Computed values

With PBE+D3(BJ), we obtain for a sheet of 3R-tungsten disulfide in No. 160 (3 ML) (remark: doubtful) an ionization energy of 5.0 eV. Measurements on WS2 (R3m) find an ionisation energy of 5.74 eV (film, 1 layer).
With HSE06+D3(BJ), we obtain for a sheet of tetradymite-type Sb2SeTe2 (2 ML) an ionization energy of 4.9 eV.
Calculations on the (001) surface of GeSiO4 in P21 (21.1 Å film) with PBE+D3 yield an ionization energy of 8.0 eV.
With rev-vdW-DF2, we obtain for a sheet of alpha-germanium selenide (3 ML) an ionization energy of 4.7 eV. Experimentally, GeSe (orthorhombic (GeS-type, Pnma)) has an ionisation energy of 5.47 eV (photoemission).
Calculations on the (110) sodium chloride surface (7.9 Å thick layer) with r2SCAN+D3(BJ) yield an ionization energy of 6.6 eV. Experiment gives NaCl (Fm-3m) an ionisation energy of 9 eV.
With optB86b-vdW, we obtain for a (100) slab of low cristobalite (silica) (12.7 Å thick layer) an ionization energy of 7.4 eV. Experiment gives SiO2 (amorphous) an ionisation energy of 9.4 eV.
With PBE+rVV10L, we obtain for the (100) tetragonal lithium indium oxide surface (10.8 Å thick layer) an ionization energy of 5.5 eV.
Calculations on the (11-20) InScYN3 surface in No. 156 (5.0 Å thick layer) with HSE yield an ionization energy of 3.9 eV.
With GGA-PBEsol, we obtain for the (11-20) ordered Cd0.5Zn0.5Te surface in No. 156 (13.3 Å thick layer) an ionization energy of 5.2 eV.
Calculations on the (001) lithium aluminate surface in No. 92 (7.9 Å thick layer) with HSE06@PBE yield an ionization energy of 7.6 eV.
Calculations on the (11-20) ordered Ga0.5Al0.5Sb surface in No. 160 (11.0 Å thick layer) with PBE0@PBE yield an ionization energy of 5.3 eV.
With HSE06@PBE, we obtain for the (100) t-hafnium oxide surface (5.4 Å thick layer) an ionization energy of 6.0 eV.